We ran Boltzmann equation in r2SCAN+rVV10 on pyrite-type MgSe$_{2}$ and found that its fractional contribution of intermode tunnelling to κ$_{ph}$ at room temperature from the phonon Boltzmann equation in r2SCAN is 2.00 %, its ratio of κ$_{L}$ in the most conductive direction to that in the least conductive at room temperature (Boltzmann transport, r²SCAN) is 1.00, its worst-direction phonon thermal conductivity k$_{ph}$ at room temperature (Boltzmann transport, r2SCAN) is 7.39 W/(m K), its mean ratio of phonon line width to phonon frequency at room temperature (DFT-BTE, r2SCAN) is 1.10 % and its r²SCAN+rVV10 κ$_{l}$,avg at room temperature is 7.4 W/(m K).
We ran Boltzmann equation in r2SCAN on ZnLi$_{2}$SiTe$_{4}$ [I-42m] and found that its fractional contribution of intermode tunnelling to κ$_{ph}$ at room temperature from the phonon Boltzmann equation in r2SCAN is 1.21 %, its ratio of κ$_{L}$ in the most conductive direction to that in the least conductive at room temperature (Boltzmann transport, r²SCAN) is 2.12, its worst-direction phonon thermal conductivity k$_{ph}$ at room temperature (Boltzmann transport, r2SCAN) is 3.28 W/(m K), its mean ratio of phonon line width to phonon frequency at room temperature (DFT-BTE, r2SCAN) is 1.08 % and its κ$_{l}$,avg at room temperature (r²SCAN) is 5.73 W/(m K).
We ran Boltzmann equation in r2SCAN on kesterite silver zinc tin sulfide and found that its fractional contribution of intermode tunnelling to κ$_{ph}$ at room temperature from the phonon Boltzmann equation in r2SCAN is 12.35 %, its ratio of κ$_{L}$ in the most conductive direction to that in the least conductive at room temperature (Boltzmann transport, r²SCAN) is 1.15, its worst-direction phonon thermal conductivity k$_{ph}$ at room temperature (Boltzmann transport, r2SCAN) is 0.77 W/(m K), its mean ratio of phonon line width to phonon frequency at room temperature (DFT-BTE, r2SCAN) is 3.44 %, its r2SCAN BTE lattice thermal conductivity at room temperature, averaged over x, y and z is 0.85 W/(m K) and its mean phonon thermal conductivity κ$_{ph}$ at room temperature and 20 nm grain size calculated with the r2SCAN functional is 0.52 W/(m K).
We ran Boltzmann equation in r2SCAN on ordered AgGa$_{0.5}$Al$_{0.5}$S$_{2}$ [I-4] and found that its fractional contribution of intermode tunnelling to κ$_{ph}$ at room temperature from the phonon Boltzmann equation in r2SCAN is 12.89 %, its ratio of κ$_{L}$ in the most conductive direction to that in the least conductive at room temperature (Boltzmann transport, r²SCAN) is 1.25, its worst-direction phonon thermal conductivity k$_{ph}$ at room temperature (Boltzmann transport, r2SCAN) is 0.83 W/(m K), its mean ratio of phonon line width to phonon frequency at room temperature (DFT-BTE, r2SCAN) is 3.81 % and its r2SCAN BTE lattice thermal conductivity at room temperature, averaged over x, y and z is 0.97 W/(m K).
We ran Boltzmann equation in r2SCAN on α-barium pentafluoroaluminate and found that its fractional contribution of intermode tunnelling to κ$_{ph}$ at room temperature from the phonon Boltzmann equation in r2SCAN is 19.07 %, its r2SCAN anisotropy ratio (max/min) of the lattice thermal conductivity κ$_{L}$ at room temperature is 1.34, its lowest directional κ$_{L}$ at room temperature (r2SCAN) is 1.42 W/(m K), its r2SCAN average phonon linewidth-to-frequency ratio at room temperature is 2.9 % and its r2SCAN BTE lattice thermal conductivity at room temperature, averaged over x, y and z is 1.62 W/(m K).
When Os$_{4}$ThB$_{4}$ [P4$_{2}$/n] is calculated with Boltzmann equation in r2SCAN, the fractional contribution of intermode tunnelling to κ$_{ph}$ at room temperature from the phonon Boltzmann equation in r2SCAN is 1.17 % and the mean ratio of phonon line width to phonon frequency at room temperature (DFT-BTE, r2SCAN) is 0.73 %.
We ran Boltzmann equation in r2SCAN+rVV10 on Ba2Ag2Te3 [C2/m] and found that its fractional contribution of intermode tunnelling to κ$_{ph}$ at room temperature from the phonon Boltzmann equation in r2SCAN is 30.34 %, its ratio of κ$_{L}$ in the most conductive direction to that in the least conductive at room temperature (Boltzmann transport, r²SCAN) is 1.27, its worst-direction phonon thermal conductivity k$_{ph}$ at room temperature (Boltzmann transport, r2SCAN) is 0.45 W/(m K), its mean ratio of phonon line width to phonon frequency at room temperature (DFT-BTE, r2SCAN) is 7.78 % and its r²SCAN+rVV10 κ$_{l}$,avg at room temperature is 0.509 W/(m K).
When K2MnS2 [Ibam] is calculated with Boltzmann equation in r2SCAN+rVV10, the fractional contribution of intermode tunnelling to κ$_{ph}$ at room temperature from the phonon Boltzmann equation in r2SCAN is 9.69 % and the mean ratio of phonon line width to phonon frequency at room temperature (DFT-BTE, r2SCAN) is 3.00 %.
We ran Boltzmann equation in r2SCAN+rVV10 on ScTlSe$_{2}$ [R-3m] and found that its fractional contribution of intermode tunnelling to κ$_{ph}$ at room temperature from the phonon Boltzmann equation in r2SCAN is 5.67 %, its ratio of κ$_{L}$ in the most conductive direction to that in the least conductive at room temperature (Boltzmann transport, r²SCAN) is 1.46, its worst-direction phonon thermal conductivity k$_{ph}$ at room temperature (Boltzmann transport, r2SCAN) is 1.34 W/(m K), its mean ratio of phonon line width to phonon frequency at room temperature (DFT-BTE, r2SCAN) is 4.08 % and its r²SCAN+rVV10 κ$_{l}$,avg at room temperature is 1.75 W/(m K).
We ran Boltzmann equation in r2SCAN on MgCa$_{2}$Na$_{4}$Si$_{2}$N$_{6}$ [C2/m] and found that its fractional contribution of intermode tunnelling to κ$_{ph}$ at room temperature from the phonon Boltzmann equation in r2SCAN is 12.00 %, its ratio of κ$_{L}$ in the most conductive direction to that in the least conductive at room temperature (Boltzmann transport, r²SCAN) is 2.22, its worst-direction phonon thermal conductivity k$_{ph}$ at room temperature (Boltzmann transport, r2SCAN) is 3.95 W/(m K), its r2SCAN average phonon linewidth-to-frequency ratio at room temperature is 2.8 % and its κ$_{l}$,avg at room temperature (r²SCAN) is 5.58 W/(m K).
When MgSr$_{3}$GeN$_{4}$ [Pnna] is calculated with Boltzmann equation in r2SCAN, the fractional contribution of intermode tunnelling to κ$_{ph}$ at room temperature from the phonon Boltzmann equation in r2SCAN is 9.70 %, the ratio of κ$_{L}$ in the most conductive direction to that in the least conductive at room temperature (Boltzmann transport, r²SCAN) is 1.29, the worst-direction phonon thermal conductivity k$_{ph}$ at room temperature (Boltzmann transport, r2SCAN) is 3.16 W/(m K), the mean ratio of phonon line width to phonon frequency at room temperature (DFT-BTE, r2SCAN) is 1.89 % and the κ$_{l}$,avg at room temperature (r²SCAN) is 3.7 W/(m K).
When SnZnAsP (alloy, I-42d) is measured, the thermal conductivity is 2.3 W/(m K) (300 K, flash thermal diffusivity). We ran Boltzmann equation in r2SCAN on SnZnAsP [I2$_{1}$2$_{1}$2$_{1}$] and found that its fractional contribution of intermode tunnelling to κ$_{ph}$ at room temperature from the phonon Boltzmann equation in r2SCAN is 0.39 %, its ratio of κ$_{L}$ in the most conductive direction to that in the least conductive at room temperature (Boltzmann transport, r²SCAN) is 1.10, its worst-direction phonon thermal conductivity k$_{ph}$ at room temperature (Boltzmann transport, r2SCAN) is 22.66 W/(m K), its mean ratio of phonon line width to phonon frequency at room temperature (DFT-BTE, r2SCAN) is 0.86 % and its r2SCAN BTE lattice thermal conductivity at room temperature, averaged over x, y and z is 23.91 W/(m K).
We ran Boltzmann equation in r2SCAN on Zn2Ge2AsP3 [C2] and found that its fractional contribution of intermode tunnelling to κ$_{ph}$ at room temperature from the phonon Boltzmann equation in r2SCAN is 0.31 %, its ratio of κ$_{L}$ in the most conductive direction to that in the least conductive at room temperature (Boltzmann transport, r²SCAN) is 1.19, its worst-direction phonon thermal conductivity k$_{ph}$ at room temperature (Boltzmann transport, r2SCAN) is 25.81 W/(m K), its r2SCAN average phonon linewidth-to-frequency ratio at room temperature is 0.7 % and its r2SCAN BTE lattice thermal conductivity at room temperature, averaged over x, y and z is 28.02 W/(m K).
We ran Boltzmann equation in r2SCAN on InCuSiSe$_{4}$ [I-4] and found that its fractional contribution of intermode tunnelling to κ$_{ph}$ at room temperature from the phonon Boltzmann equation in r2SCAN is 1.45 %, its ratio of κ$_{L}$ in the most conductive direction to that in the least conductive at room temperature (Boltzmann transport, r²SCAN) is 1.43, its worst-direction phonon thermal conductivity k$_{ph}$ at room temperature (Boltzmann transport, r2SCAN) is 4.39 W/(m K), its r2SCAN average phonon linewidth-to-frequency ratio at room temperature is 2.0 % and its κ$_{l}$,avg at room temperature (r²SCAN) is 5.02 W/(m K).
When AlInO$_{3}$ [P6$_{3}$/mmc] is calculated with Boltzmann equation in r2SCAN, the fractional contribution of intermode tunnelling to κ$_{ph}$ at room temperature from the phonon Boltzmann equation in r2SCAN is 0.96 %, the ratio of κ$_{L}$ in the most conductive direction to that in the least conductive at room temperature (Boltzmann transport, r²SCAN) is 1.15, the worst-direction phonon thermal conductivity k$_{ph}$ at room temperature (Boltzmann transport, r2SCAN) is 26.32 W/(m K), the mean ratio of phonon line width to phonon frequency at room temperature (DFT-BTE, r2SCAN) is 1.04 % and the r2SCAN BTE lattice thermal conductivity at room temperature, averaged over x, y and z is 28.91 W/(m K).
In the lab, SnO2 (P42/mnm) shows a thermal conductivity of 0.302 W/(cm K) (ceramic, 310.5 K, 98 wt% SnO2, bulk density 6.56 g/cm3). When rutile stannic oxide is calculated with Boltzmann equation in r2SCAN, the fractional contribution of intermode tunnelling to κ$_{ph}$ at room temperature from the phonon Boltzmann equation in r2SCAN is 0.33 %, the ratio of κ$_{L}$ in the most conductive direction to that in the least conductive at room temperature (Boltzmann transport, r²SCAN) is 1.52, the worst-direction phonon thermal conductivity k$_{ph}$ at room temperature (Boltzmann transport, r2SCAN) is 39.25 W/(m K), the mean ratio of phonon line width to phonon frequency at room temperature (DFT-BTE, r2SCAN) is 0.67 % and the κ$_{l}$,avg at room temperature (r²SCAN) is 46.1 W/(m K).
We ran Boltzmann equation in r2SCAN+rVV10 on Zn$_{2}$MgP$_{2}$ [P-3m1] and found that its fractional contribution of intermode tunnelling to κ$_{ph}$ at room temperature from the phonon Boltzmann equation in r2SCAN is 5.00 %, its ratio of κ$_{L}$ in the most conductive direction to that in the least conductive at room temperature (Boltzmann transport, r²SCAN) is 1.42, its worst-direction phonon thermal conductivity k$_{ph}$ at room temperature (Boltzmann transport, r2SCAN) is 3.06 W/(m K), its mean ratio of phonon line width to phonon frequency at room temperature (DFT-BTE, r2SCAN) is 4.20 % and its r²SCAN+rVV10 κ$_{l}$,avg at room temperature is 3.92 W/(m K).
When ordered Mg$_{0.2}$Cd$_{0.8}$Se [I-4] is calculated with Boltzmann equation in r2SCAN+rVV10, the fractional contribution of intermode tunnelling to κ$_{ph}$ at room temperature from the phonon Boltzmann equation in r2SCAN is 2.52 %, the ratio of κ$_{L}$ in the most conductive direction to that in the least conductive at room temperature (Boltzmann transport, r²SCAN) is 1.18, the worst-direction phonon thermal conductivity k$_{ph}$ at room temperature (Boltzmann transport, r2SCAN) is 3.85 W/(m K), the mean ratio of phonon line width to phonon frequency at room temperature (DFT-BTE, r2SCAN) is 2.11 %, the r2SCAN BTE lattice thermal conductivity at room temperature, averaged over x, y and z is 4.30 W/(m K) and the r²SCAN+rVV10 κ$_{l}$,avg at room temperature and grain size d = 20 nm is 0.954 W/(m K).
When GaGeO3 [P-31m] is calculated with Boltzmann equation in r2SCAN, the fractional contribution of intermode tunnelling to κ$_{ph}$ at room temperature from the phonon Boltzmann equation in r2SCAN is 1.58 %, the ratio of κ$_{L}$ in the most conductive direction to that in the least conductive at room temperature (Boltzmann transport, r²SCAN) is 1.49, the worst-direction phonon thermal conductivity k$_{ph}$ at room temperature (Boltzmann transport, r2SCAN) is 20.09 W/(m K), the r2SCAN average phonon linewidth-to-frequency ratio at room temperature is 1.3 % and the κ$_{l}$,avg at room temperature (r²SCAN) is 26.68 W/(m K).
We ran Boltzmann equation in r2SCAN on ZnLiKO$_{2}$ [C2/m] and found that its fractional contribution of intermode tunnelling to κ$_{ph}$ at room temperature from the phonon Boltzmann equation in r2SCAN is 7.02 %, its ratio of κ$_{L}$ in the most conductive direction to that in the least conductive at room temperature (Boltzmann transport, r²SCAN) is 2.68, its lowest directional κ$_{L}$ at room temperature (r2SCAN) is 2.33 W/(m K), its mean ratio of phonon line width to phonon frequency at room temperature (DFT-BTE, r2SCAN) is 2.89 % and its r2SCAN BTE lattice thermal conductivity at room temperature, averaged over x, y and z is 3.97 W/(m K).
When Cu2ZnGeTeS3 [Cm] is calculated with Boltzmann equation in r2SCAN+rVV10, the fractional contribution of intermode tunnelling to κ$_{ph}$ at room temperature from the phonon Boltzmann equation in r2SCAN is 1.57 %, the ratio of κ$_{L}$ in the most conductive direction to that in the least conductive at room temperature (Boltzmann transport, r²SCAN) is 1.30, the worst-direction phonon thermal conductivity k$_{ph}$ at room temperature (Boltzmann transport, r2SCAN) is 6.10 W/(m K), the mean ratio of phonon line width to phonon frequency at room temperature (DFT-BTE, r2SCAN) is 2.32 % and the r2SCAN BTE lattice thermal conductivity at room temperature, averaged over x, y and z is 6.85 W/(m K).
When GaGd$_{3}$O [Pm-3m] is calculated with Boltzmann equation in r2SCAN, the fractional contribution of intermode tunnelling to κ$_{ph}$ at room temperature from the phonon Boltzmann equation in r2SCAN is 2.17 % and the r2SCAN average phonon linewidth-to-frequency ratio at room temperature is 1.7 %.
When MgZn$_{2}$As$_{2}$O$_{8}$ [P2$_{1}$/c] is calculated with Boltzmann equation in r2SCAN, the fractional contribution of intermode tunnelling to κ$_{ph}$ at room temperature from the phonon Boltzmann equation in r2SCAN is 18.22 %, the ratio of κ$_{L}$ in the most conductive direction to that in the least conductive at room temperature (Boltzmann transport, r²SCAN) is 1.53, the worst-direction phonon thermal conductivity k$_{ph}$ at room temperature (Boltzmann transport, r2SCAN) is 1.78 W/(m K), the mean ratio of phonon line width to phonon frequency at room temperature (DFT-BTE, r2SCAN) is 3.32 %, the r2SCAN BTE lattice thermal conductivity at room temperature, averaged over x, y and z is 2.17 W/(m K) and the mean phonon thermal conductivity κ$_{ph}$ at room temperature and 20 nm grain size calculated with the r2SCAN functional is 1.37 W/(m K).
When YTlP$_{2}$Se$_{6}$ [P2$_{1}$] is calculated with Boltzmann equation in r2SCAN, the fractional contribution of intermode tunnelling to κ$_{ph}$ at room temperature from the phonon Boltzmann equation in r2SCAN is 20.95 %, the ratio of κ$_{L}$ in the most conductive direction to that in the least conductive at room temperature (Boltzmann transport, r²SCAN) is 2.05, the lowest directional κ$_{L}$ at room temperature (r2SCAN) is 0.307 W/(m K), the mean ratio of phonon line width to phonon frequency at room temperature (DFT-BTE, r2SCAN) is 2.85 % and the r2SCAN BTE lattice thermal conductivity at room temperature, averaged over x, y and z is 0.51 W/(m K).
When inverse perovskite Sr$_{3}$GeO [Pnma] is calculated with Boltzmann equation in r2SCAN, the fractional contribution of intermode tunnelling to κ$_{ph}$ at room temperature from the phonon Boltzmann equation in r2SCAN is 15.49 %, the r2SCAN anisotropy ratio (max/min) of the lattice thermal conductivity κ$_{L}$ at room temperature is 1.08, the lowest directional κ$_{L}$ at room temperature (r2SCAN) is 1.93 W/(m K), the r2SCAN average phonon linewidth-to-frequency ratio at room temperature is 2.8 % and the r2SCAN BTE lattice thermal conductivity at room temperature, averaged over x, y and z is 2.01 W/(m K).
When ordered Mg$_{0.5}$Cd$_{0.5}$SnP$_{2}$ [I-4] is calculated with Boltzmann equation in r2SCAN+rVV10, the fractional contribution of intermode tunnelling to κ$_{ph}$ at room temperature from the phonon Boltzmann equation in r2SCAN is 0.34 %, the r2SCAN+rVV10 anisotropy ratio (max/min) of the lattice thermal conductivity at room temperature is 1, the lowest directional κ$_{L}$ at room temperature (r2SCAN+vdW) is 14.45 W/(m K), the mean relative phonon linewidth at room temperature (dispersion-corrected r2SCAN) is 0.6 % and the r2SCAN BTE lattice thermal conductivity at room temperature, averaged over x, y and z is 14.48 W/(m K).
In experiments on ZnSnP2 (I-42d), the thermal conductivity is 4.2 W/(m K) (polycrystal, 300 K, flash thermal diffusivity). When chalcopyrite ZnSnP2 [I-42d] is calculated with Boltzmann equation in r2SCAN, the fractional contribution of intermode tunnelling to κ$_{ph}$ at room temperature from the phonon Boltzmann equation in r2SCAN is 0.00 %, the r2SCAN anisotropy ratio (max/min) of the lattice thermal conductivity κ$_{L}$ at room temperature is 1.02, the lowest directional κ$_{L}$ at room temperature (r2SCAN) is 37.97 W/(m K), the r2SCAN average phonon linewidth-to-frequency ratio at room temperature is 0.4 % and the r2SCAN BTE lattice thermal conductivity at room temperature, averaged over x, y and z is 38.28 W/(m K).
When In$_{2}$Ti$_{6}$Si$_{2}$O$_{49}$P$_{12}$ [R-3] is calculated with Boltzmann equation in r2SCAN, the fractional contribution of intermode tunnelling to κ$_{ph}$ at room temperature from the phonon Boltzmann equation in r2SCAN is 52.32 % and the r2SCAN average phonon linewidth-to-frequency ratio at room temperature is 3.6 %.
We ran Boltzmann equation in r2SCAN+rVV10 on ordered Ga$_{0.5}$Al$_{0.5}$As$_{0.5}$P$_{0.5}$ [R3m] and found that its fractional contribution of intermode tunnelling to κ$_{ph}$ at room temperature from the phonon Boltzmann equation in r2SCAN is 0.14 %, its ratio of κ$_{L}$ in the most conductive direction to that in the least conductive at room temperature (Boltzmann transport, r²SCAN) is 1.13, its worst-direction phonon thermal conductivity k$_{ph}$ at room temperature (Boltzmann transport, r2SCAN) is 46.70 W/(m K), its mean ratio of phonon line width to phonon frequency at room temperature (DFT-BTE, r2SCAN) is 0.47 % and its r2SCAN BTE lattice thermal conductivity at room temperature, averaged over x, y and z is 50.71 W/(m K).
When BaPbTeO6 [P312] is calculated with Boltzmann equation in r2SCAN, the fractional contribution of intermode tunnelling to κ$_{ph}$ at room temperature from the phonon Boltzmann equation in r2SCAN is 3.07 %, the ratio of κ$_{L}$ in the most conductive direction to that in the least conductive at room temperature (Boltzmann transport, r²SCAN) is 1.61, the worst-direction phonon thermal conductivity k$_{ph}$ at room temperature (Boltzmann transport, r2SCAN) is 2.74 W/(m K), the mean ratio of phonon line width to phonon frequency at room temperature (DFT-BTE, r2SCAN) is 1.72 % and the κ$_{l}$,avg at room temperature (r²SCAN) is 3.86 W/(m K).
We ran Boltzmann equation in r2SCAN on potassium aluminum tetrafluoride (KAlF$_{4}$) [P2$_{1}$/m] and found that its fractional contribution of intermode tunnelling to κ$_{ph}$ at room temperature from the phonon Boltzmann equation in r2SCAN is 19.86 %, its r2SCAN anisotropy ratio (max/min) of the lattice thermal conductivity κ$_{L}$ at room temperature is 3.41, its lowest directional κ$_{L}$ at room temperature (r2SCAN) is 1.49 W/(m K), its r2SCAN average phonon linewidth-to-frequency ratio at room temperature is 3.9 % and its r2SCAN BTE lattice thermal conductivity at room temperature, averaged over x, y and z is 3.57 W/(m K).
We ran Boltzmann equation in r2SCAN on Ru$_{2}$Ge$_{3}$ [Pbcn] and found that its fractional contribution of intermode tunnelling to κ$_{ph}$ at room temperature from the phonon Boltzmann equation in r2SCAN is 20.62 %, its r2SCAN anisotropy ratio (max/min) of the lattice thermal conductivity κ$_{L}$ at room temperature is 1.35, its lowest directional κ$_{L}$ at room temperature (r2SCAN) is 2.37 W/(m K), its r2SCAN average phonon linewidth-to-frequency ratio at room temperature is 1.6 % and its r2SCAN BTE lattice thermal conductivity at room temperature, averaged over x, y and z is 2.71 W/(m K).